Q: What does DFT (PBEsol) give for V5Mo (space group P4/mmm, tetragonal) (remark: without LO-TO splitting)?
A: The highest-frequency Γ mode without LO–TO splitting is 286 cm^-1.

Task: estimate the DFT (PBEsol) result for SrInP (space group P3m1, trigonal) (remark: without LO-TO splitting).
Answer: highest-frequency Γ mode without LO–TO splitting 244 cm^-1

Q: What does HSE06 hybrid DFT give for Mg2GaSi (space group Amm2) (remark: without LO-TO splitting)?
A: The highest-frequency Γ mode without LO–TO splitting is 344 cm^-1.

Q: What does HSE06 hybrid DFT give for NiAs-type chromium monosulfide (on the lattice of NbS) (remark: doubtful; without LO-TO splitting)?
A: The highest-frequency Γ mode without LO–TO splitting is 286 cm^-1.

Task: estimate the HSE06 hybrid DFT result for RuIr2Si2 (space group P-3m1) (remark: without LO-TO splitting).
Answer: highest-frequency Γ mode without LO–TO splitting 388 cm^-1

Task: estimate the DFT (PBEsol) result for thorium nitride fluoride (space group R-3m, rhombohedral) (+2.25% biaxial strain in the (0001) plane) (remark: without LO-TO splitting).
Answer: highest-frequency Γ mode without LO–TO splitting 569 cm^-1

Q: What does r2SCAN meta-GGA give for tungsten diboride (space group R-3m, rhombohedral) (remark: without LO-TO splitting)?
A: The highest-frequency Γ mode without LO–TO splitting is 752 cm^-1.

Task: estimate the optB88-vdW result for Li3LaSb2 (space group P-3m1, trigonal) (remark: without LO-TO splitting).
Answer: highest-frequency Γ mode without LO–TO splitting 391 cm^-1

Task: estimate the PET-OMat-S (machine-learned potential) result for Ti2Ni2Cu2InAl (space group P-4m2, tetragonal) (remark: without LO-TO splitting).
Answer: highest-frequency Γ mode without LO–TO splitting 312 cm^-1

Q: What does PET-OMat-S (machine-learned potential) give for SrZrRhAl (space group F-43m, cubic) (remark: without LO-TO splitting)?
A: The highest-frequency Γ mode without LO–TO splitting is 253 cm^-1.

Measurements on unstrained ZnTe (F-43m) find a highest zone-centre phonon of 176.8 cm⁻¹ (inelastic neutron scattering at room temperature).
Task: estimate the PBEsol+U result for cubic zinc telluride (+4.5% shear strain between [001] and [110]) (remark: without LO-TO splitting).
Answer: highest-frequency Γ mode without LO–TO splitting 185 cm^-1

Task: estimate the DFT (PBEsol) result for Sc2RuSn (space group P4/mmm) (remark: without LO-TO splitting).
Answer: highest-frequency Γ mode without LO–TO splitting 279 cm^-1